Calculated properties

* PdTe$_2$ (Pa$\bar{3}$, no. 205): DFT-PBE (remark: doubtful: the k-mesh, or the interpolation on it, may be too coarse) bulk modulus 75 GPa [expt.: PdTe2 (trigonal layered CdI2-type, P-3m1): bulk modulus 59 GPa (powder, 300 K, high-pressure XRD)]
* BiSbSe$_2$Te (C2/m, no. 12), [001] axis strained uniaxially by -2%: PET-OMAD-S+D3(BJ) (machine-learned potential) cell volume per atom 27.1 A^3/atom
* Ge5Si11 (Pm), -1% biaxial strain in the (001) plane: PBE+rVV10L m$_e$* 0.27 m_0
* VW2Ge3Si3 (Cm), -1.5% biaxial strain in the (001) plane: DFT-PBEsol longest Ge bond length in the first coordination shell 2.719 Å, out-of-plane strain ε$_⊥$ for the (001) orientation 0.576 %
* AlC$_3$Zr$_4$ (P6$_3$/mmc, no. 194): rev-vdW-DF2 D(E) averaged from about 0.4 eV below to about 0.4 eV above E$_F$ 0.266 states/eV per atom
* CN$_4$Ti$_3$V$_2$ (R3m, no. 160), at 9 GPa: DFT-PBEsol D(E) averaged from about 0.2 eV below to about 0.2 eV above E$_F$ 0.469 states/eV per atom
* MoN$_4$Nb$_2$Zr (P$\bar{3}$m1, no. 164): DFT-PBEsol cell volume per atom 10.8 A^3/atom
* LuScSi2O7 (C2), +3.6% biaxial strain in the (100) plane, other dimensions held: DFT-PBEsol nearest-neighbor distance averaged over all atoms 1.754 Å, minimum first-shell distance around Sc 2.162 Å, longest Sc bond length in the first coordination shell 2.184 Å
* Li2Cr3BiO8 (R-3m): PBE+U cell volume per atom 11.6 A^3/atom
* Pd$_4$Se (P$\bar{4}$2$_1$c, no. 114), (001)-plane biaxial strain: -1%: DFT-r2SCAN cell volume per atom 15.8 A^3/atom
* HgZnS2 (P3m1): DFT-PBEsol Debye temperature from elastic wave velocities 226.4 K
* MnMoTi$_2$ (P2/m, no. 10): DFT-PBEsol cell volume per atom 14.1 A^3/atom
* ordered InP$_{0.5}$Sb$_{0.5}$ (P3m1, no. 156): DFT-PBEsol (remark: doubtful) D(E) averaged from about 0.2 eV below to about 0.2 eV above E$_F$ 0.052 states/eV per atom
* AgAlCu (I4mm, no. 107): DFT-PBE cell volume per atom 14.8 A^3/atom
* VMoSe3S (P3m1): PBE+D3(BJ) magnetic moment 0.15 μB per atom
* InGa3As2Sb2 (P3m1): PET-MAD-S 1.6 (machine-learned potential) (remark: without LO-TO splitting) ω$_{max}$(Γ) 252 cm⁻¹
* AlO$_4$Ta (Cmmm, no. 65), +2% (100) biaxial strain, out-of-plane dimension fixed: HSE06@PBE calculated energy gap 3.86 eV
* ordered Hf$_{0.5}$Zr$_{0.5}$O$_2$ (Pban, no. 50): SevenNet-l3i5 (machine-learned potential) cell volume per atom 11.5 A^3/atom
* Ti2Te3S, sheet, -1.5% biaxial strain in its plane: WC (remark: doubtful) WF 4.99 eV
* Ag$_2$PdSn (Pm, no. 6), [001] axis strained uniaxially by -3%: MACE-MPA-0 (machine-learned potential) cell volume per atom 18.1 A^3/atom
* Ge$_2$Ru$_2$Th (I4/mmm, no. 139): DFT-PBEsol bulk modulus 169 GPa
* Sr2CaZr2O7 (I4mm), on the lattice of Sr2CaTi2O7: DFT-PBE m$_e$* 0.48 m_0
* ordered Ge$_{0.5}$Si$_{0.5}$O$_2$ (P$\bar{4}$2$_1$m, no. 113), (001)-plane biaxial strain: +2%: CHGNet 0.3.0 (machine-learned potential) cell volume per atom 9.1 A^3/atom
* FeHf$_2$LiO$_6$ (Amm2, no. 38): DFT-PBEsol (remark: not the ground state) cell volume per atom 13.4 A^3/atom
* GeSi4C5 (I-4m2): r²SCAN0 calculated smallest direct gap 3.411 eV
* Co3ZnC (Pm-3m): DFT-PBE D(E) averaged from about 0.2 eV below to about 0.2 eV above E$_F$ 0.735 states/eV per atom, electron spin polarization in an energy window around E$_F$ -57.57 %, arithmetic mean of the Voigt and Reuss shear moduli 113.7 GPa, Young's modulus (Voigt–Reuss–Hill average) 291.1 GPa, C11 432.1 GPa, C12 115.8 GPa
* beta-CN$_2$Sr: DFT-r2SCAN cell volume per atom 17.2 A^3/atom [expt.: volume 17.12 Å³/atom (293 K, diffraction)]
* α-GeSe: DFT (LDA) calculated energy gap 0.19 eV [expt.: band gap 1.16 eV (orthorhombic)]
* Te$_5$Zr, 2D slab, both in-plane lattice constants changed by +0.75%: DFT-HSE06 (remark: doubtful: the step to a band edge, which was taken from another method's bands, may not hold here) calculated energy gap 0.00 eV
* Ag$_3$AsCa$_3$P$_2$ (P$\bar{6}$2m, no. 189), P$\bar{6}$2m configuration, 44% heteroatomic pairs: DFT-r2SCAN total energy with respect to the P$\bar{6}$2m configuration with 67% unlike-atom pairs 4.020 meV per atom
* Se$_2$W, 2D slab: DFT (LDA) WF 5.09 eV
* Co$_4$GeO$_8$Ti (Cm, no. 8): PBE+U maximum spin magnetic moment on a single atom 2.710 μB